Computed values

With r2SCANh, we obtain for Al₂Te₅ (I4/m) a calculated bandgap of 1.92 eV.

With HSEsol+SOC, we obtain for InGa₇Se₆S₂ (P3m1) (-1% [112̄0] uniaxial strain) a calculated bandgap of 1.75 eV.

Calculations on CoNiSi₂ (Pmn2₁) with WC yield a calculated bandgap of 0.00 eV.

Calculations on CdZn2STe2 (I-4m2) (+3% uniaxial strain along [001]) with optB88-vdW yield a calculated bandgap of 0.55 eV.

Calculations on GaAl₃N₄ (R3m) (pressurized to 8 GPa) with N12-SX yield a calculated bandgap of 4.10 eV. Experiment gives Al0.75Ga0.25N (alloy, wurtzite, P63mc) a band gap of 5.25 eV (film, 300 K, deep-UV photoluminescence).

Calculations on KCuInGaTe₄ (I4̄) with HSE06 (remark: doubtful: it relaxed to a cell whose proportions differ from the given one's by over 8%) yield a calculated bandgap of 1.00 eV.

Calculations on AgPbCl3 (Pm) with LDA yield a calculated bandgap of 2.42 eV.

With HSE06, we obtain for In₃Al₂P₄Sb (R3m) (+4.5% biaxial strain parallel to (0001)) a calculated bandgap of 0.30 eV.

With HSE06, we obtain for Hf₈Rh₂AgAu (I4/mmm) (-3% biaxial strain parallel to (110)) a calculated bandgap of 0.00 eV.

Calculations on In₄Ga₂N₅As (P3m1) with HSE06 yield a calculated bandgap of 0.00 eV.

Calculations on Sr₂AgZn (Fm3̄m) with HSEsol yield a calculated bandgap of 0.00 eV.

With LDA, we obtain for CsLaS₂ (R3m) a calculated bandgap of 2.43 eV.